compound	space group	system	functional	remark	result	expt.
ordered Na$_{0.5}$Li$_{0.5}$C	C2/c, No. 15	-0.75% isotropic strain within the (001) plane	rev-vdW-DF2	-	calculated E$_{gap}$ 3.56 eV	-
SnO2	P6222	-	HSE06@PBE	-	calculated lowest direct band-gap energy E$_{dir}$ 3.800 eV	SnO2 (P42/mnm): band gap 3.6 eV (bulk)
ZrSi$_5$N$_8$	I$\bar{4}$, No. 82	-	PET-OMat-S (machine-learned potential)	doubtful: the cell is unstable against strain in DFT	G$_{VRH}$ 67.70 GPa; modulus of elasticity (Hill average) 184.0 GPa; elastic constant C$_{11}$ 269.3 GPa; elastic constant C$_{12}$ 240.6 GPa; elastic constant C$_{13}$ 170.7 GPa; elastic constant C$_{33}$ 270.0 GPa	-
rutile titania	-	+2% strain along [100], no Poisson relaxation	HSEsol	-	calculated lowest direct band-gap energy E$_{dir}$ 3.280 eV	unstrained TiO2 (rutile, P42/mnm): smallest direct gap 3.2 eV
ordered Cd$_{0.5}$Hg$_{0.5}$Se$_{0.25}$Te$_{0.75}$	R3m, No. 160	-	Stillinger-Weber (force field)	-	atomic volume 32.3 Å3/atom	-
ZrMoTi$_2$O$_8$	C222, No. 21	-	SevenNet-l3i5 (machine-learned potential)	without LO-TO splitting	highest phonon wavenumber at q = 0 (without LO–TO splitting) 741 cm-1	-
MoReSn$_2$S$_8$	Pmm2, No. 25	-	PBE	-	DOS within ~0.4 eV of E$_F$ 0.327 states/eV per atom	-
ZrVF$_6$	I4/mmm, No. 139	-	PBE	-	largest on-site spin moment 2.627 μ_B	-
MoSiC$_2$	P6$_3$mc, No. 186	+2% isotropic strain within the (10$\bar{1}$0) plane	PBEsol	-	DOS within ~0.2 eV of E$_F$ 0.376 states/eV per atom; elastic strain energy 12.50 meV per atom; average in-plane normal stress (+ tensile, − compressive) 8.541 GPa	-
ordered Mg$_{0.25}$Zn$_{0.75}$O	P3m1, No. 156	+2% isotropic strain within the (0001) plane	HSE06@PBE	-	calculated lowest direct band-gap energy E$_{dir}$ 2.985 eV	Mg0.25Zn0.75O (alloy, wurtzite, P63mc): band gap 3.8 eV (film, 300 K, optical absorption)
heazlewoodite (nickel subsulphide)	-	-	rev-vdW-DF2	-	DOS within ~0.2 eV of E$_F$ 0.411 states/eV per atom	-
Li$_2$ZrMoO$_4$	P$\bar{6}$m2, No. 187	-	PBEsol	-	calculated E$_{gap}$ 0.00 eV	-
CdSnZn$_2$O$_4$	C2/m, No. 12	-	LDA	-	hole effective mass m$_h$* harmonically averaged over directions 1.749 mₑ	-
molybdic oxide	Ama2, No. 40	-	PBE+D3(BJ)	-	calculated lowest direct band-gap energy E$_{dir}$ 3.188 eV	MoO3 (orthorhombic alpha-MoO3, Pnma): smallest direct gap 3.2 eV (nanostructure, diffuse reflectance spectroscopy)
NaLiTaNbO6	R3	+2.4% uniaxial strain along [0001]	PBE	-	atomic volume 12.8 Å3/atom	-
Li7TaO6	R3	-	HSE06@PBE	-	calculated E$_{gap}$ 6.30 eV	-
ZnZrN$_2$	Ima2, No. 46	-	PBE	doubtful: it includes the strain energy of another functional's geometry	E$_f$ -0.58 eV per atom	-
Bi2In2As3Br3	-	sheet	rVV10	-	a-axis length 4.178 Å; cell parameter along the b axis 7.006 Å; mean distance to the closest neighbouring atom 2.765 Å; separation of the outermost nuclei along the surface normal 7.617 Å	-
MgAg$_6$	I4/mmm, No. 139	uniaxially strained by -0.5% along [100]	PBEsol	-	c 27.71 Å; ρ 9.441 g/cc; mean distance to the closest neighbouring atom 2.856 Å; min. Mg–1NN distance 2.860 Å; maximum distance from Mg to its first-shell neighbors 2.927 Å; ⟨ε$_⊥$⟩ 0.199 %	-
lanthanum yttrium oxide	P3m1, No. 156	-	RPBE	doubtful: it includes the strain energy of another functional's geometry	E$_f$ -3.26 eV per atom	-
YIn$_2$GaO$_6$	P$\bar{6}$m2, No. 187	-	PBE	-	effective mass of electrons 0.21 mₑ	-
tantalum disilicide	I4/mmm, No. 139	-	PBEsol	-	atomic volume 14.5 Å3/atom	TaSi2 (P6422): volume 14.47 Å³/atom (diffraction)
Ir4NiSi10	I4/m	-	MACE-MPA-0 (machine-learned potential)	-	E$_f$ -0.49 eV per atom	-
L12 Pt3Pb	Pm-3m	-	PET-OMAD-S (machine-learned potential)	-	G$_{VRH}$ 46.85 GPa; modulus of elasticity (Hill average) 129.7 GPa; elastic constant C$_{11}$ 233.6 GPa; elastic constant C$_{12}$ 162.1 GPa; elastic constant C$_{44}$ 56.17 GPa; Poisson's ratio from the Hill-averaged bulk and shear moduli 0.384	-
Pb$_2$SnTiO$_6$	I4mm, No. 107	-	PBE	-	ρ 7.533 g/cc; mean distance to the closest neighbouring atom 2.036 Å; a-axis length 5.482 Å; c 9.931 Å; average nearest-neighbor distance at the 5-coordinate Sn site 2.050 Å	-
γ-gallium(II) selenide	R3m, No. 160	-	PBE+D3(BJ)	-	atomic volume 24.5 Å3/atom	GaSe (P63/mmc): volume 24.13 Å³/atom (diffraction)
Ge2Sb2Te5	P-1	-	PBE	-	atomic volume 32.5 Å3/atom	-
ordered W$_{0.25}$Mo$_{0.75}$SSe	Pm, No. 6	-3% biaxial strain in (001), no Poisson relaxation	PET-OMAD-S+D3(BJ) (machine-learned potential)	-	elastic strain energy 29.18 meV per atom; average in-plane normal stress (+ tensile, − compressive) -9.432 GPa	-
Pb$_2$C	Imm2, No. 44	P = 4 GPa	WC	-	DOS within ~0.2 eV of E$_F$ 0.337 states/eV per atom	-
MoAl	R$\bar{3}$m, No. 166	-	PBE	-	ρ 6.515 g/cc; mean distance to the closest neighbouring atom 2.786 Å; a-axis length 2.832 Å; c 13.53 Å; average nearest-neighbor distance at the 12-coordinate Mo site 2.809 Å	-
Pb$_2$SbNbO$_6$	Pmm2, No. 25	-	SevenNet-l3i5 (machine-learned potential)	-	lowest zone-center optical phonon frequency (negative if imaginary) -166.7 cm-1	-
orthorhombic La$_2$TiO$_5$	-	uniaxially strained by -3% along [100]	PBE	-	hole effective mass m$_h$* harmonically averaged over directions 2.625 mₑ; elastic strain energy 4.947 meV per atom; σ$_{uniaxial}$ (tensile > 0) -3.127 GPa	-